Q: What does r2SCAN+rVV10 give for cobalt zinc gallium silicide (Co2ZnGa4Si) in P2?
A: The volume is 14.6 Å³ per atom.

Q: What does r²SCAN give for sodium gallium telluride (NaGaTe2) in I-42d?
A: The volume is 33.9 Å³ per atom.

Task: estimate the r2SCAN+rVV10 result for LaAgTeS in R-3m.
Answer: volume 27.7 Å³ per atom

Q: What does r²SCAN give for AgScCl4 in Cmmm?
A: The volume is 25.1 Å³ per atom.

Task: estimate the r2SCAN+rVV10 result for titanium ruthenium tin silicide (Ti2Ru4SnSi) in I41/amd.
Answer: volume 14.2 Å³ per atom

Q: What does r²SCAN give for sodium scandium nitride (NaSc6N2) in P3?
A: The volume is 20.5 Å³ per atom.

Q: What does r²SCAN give for K2ZnSiSe4 in I-42m?
A: The volume is 25.9 Å³ per atom.

Task: estimate the r2SCAN+rVV10 result for cesium rubidium thallium telluride (CsRbTl2Te4) in I422.
Answer: volume 38.0 Å³ per atom

Q: What does r2SCAN+rVV10 give for strontium lutetium hafnium sulfide (SrLu2Hf4S12) in C2/m?
A: The volume is 24.3 Å³ per atom.

Task: estimate the r²SCAN result for palladium thallium antimonide (Pd4TlSb12) in Im-3.
Answer: volume 25.7 Å³ per atom

Q: What does r2SCANh give for lithium magnesium manganese nitride (LiMg2MnN4) in Pmn21 (no spin)?
A: The volume is 11.6 Å³ per atom.

Task: estimate the GGA-PBEsol result for scandium arsenide (ScAs) in P63/mmc.
Answer: volume 20.1 Å³ per atom
When ScAs (Fm-3m) is measured, the volume is 20.39 Å³/atom (diffraction).

Task: estimate the r²SCAN result for CaHf2SiO7 in Cmcm.
Answer: volume 10.8 Å³ per atom

Q: What does r²SCAN give for zirconium indium carbide (Zr2InC) in Cmcm?
A: The volume is 17.9 Å³ per atom.

Task: estimate the r2SCAN+D4 result for HfTaSe4 in P2/m.
Answer: volume 23.9 Å³ per atom

Q: What does r²SCAN give for La4Pd6O19 in I23?
A: The volume is 12.5 Å³ per atom.

Task: estimate the r²SCAN result for the Au-Zn compound Au5Zn in Cmmm.
Answer: volume 17.0 Å³ per atom

Task: estimate the HSE06 result for barium lanthanum oxide (BaLa2O4) in P1.
Answer: volume 20.4 Å³ per atom

Task: estimate the r²SCAN result for LiHgAl3Si3O12 in P-3.
Answer: volume 12.6 Å³ per atom

Q: What does r2SCAN+U give for Fe5V(PO4)6 in R3?
A: The volume is 11.9 Å³ per atom.

Task: estimate the r²SCAN result for SrMo4Re2Se8 in P-1.
Answer: volume 21.6 Å³ per atom

Task: estimate the r2SCAN+rVV10 result for Sn3O4F4 in Pbcn.
Answer: volume 12.4 Å³ per atom

Q: What does r2SCAN+rVV10 give for silver aluminum fluoride (Ag2AlF5) in Immm?
A: The volume is 12.7 Å³ per atom.

Task: estimate the r²SCAN result for Li3Ti3Ta5Ir8Si8 in R3m.
Answer: volume 15.5 Å³ per atom